First-principles data

YGa2Sb (No. 123) was studied in DFT (PBEsol), where its computed E_gap equals 0.0 eV. InSnCu2 (P-6m2) (1 + 1 superlattice) was studied in PBEsol+SOC, where its computed E_gap equals 0.0 eV. SrMg2InO (No. 123) was studied in OFR2 (remark: doubtful: it includes the strain energy of another functional's geometry), where its formation energy from the elements equals -1.0 eV atom⁻¹. chalcopyrite CuAlS2 was studied in PBEsol+D3(BJ), where its cell volume per atom equals 18 Å3/atom. Experiment gives it a volume of 18.38 Å³/atom (diffraction). Within DFT (PBEsol), Cu2GeSe3 (No. 9) is found to have a mean separation ⟨d⟩ between copper and its 4 closest neighbors of 2.382 Å. Zr3AlB (No. 221) was studied in PET-OMat-S (machine-learned potential), where its bulk modulus B_0 equals 115 GPa. VMoWSi3C6 (No. 156) ((1,1) superlattice) was studied in SCAN (remark: doubtful: it includes the strain energy of another functional's geometry), where its formation energy from the elements equals 0.2 eV atom⁻¹. Within HSE06 hybrid DFT, Ta2Te2Se3S3 (No. 6) ((1,1) superlattice) is found to have a formation energy from the elements of -0.5 eV atom⁻¹. ZrTiTe4 (No. 12) was studied in vdW-DF2 (remark: doubtful: it includes the strain energy of another functional's geometry), where its formation energy from the elements equals -0.7 eV atom⁻¹. GdIr3C (No. 221) was studied in PET-OMat-S (machine-learned potential), where its bulk modulus B_0 equals 230 GPa. Within DFT (PBEsol), WPt (No. 51) is found to have a cell volume per atom of 15 Å3/atom. Within MACE-MPA-0 (machine-learned potential), V5Cr (No. 65) is found to have a cell volume per atom of 13 Å3/atom. Within r2SCAN+D3(BJ), WMoP2Br2 (No. 156) is found to have a cell volume per atom of 19 Å3/atom. ScInN2 (No. 65) ((1,1) superlattice) was studied in DFT (PBEsol) (remark: doubtful), where its directionally averaged hole effective mass (harmonic mean) equals 1.747 m0. LaMnGa (No. 129) was studied in DFT (PBEsol), where its formation energy from the elements equals -0.2 eV atom⁻¹. Within DFT (PBEsol), SnGeSi6 (No. 82) ((3,3) superlattice) is found to have a cell volume per atom of 22 Å3/atom.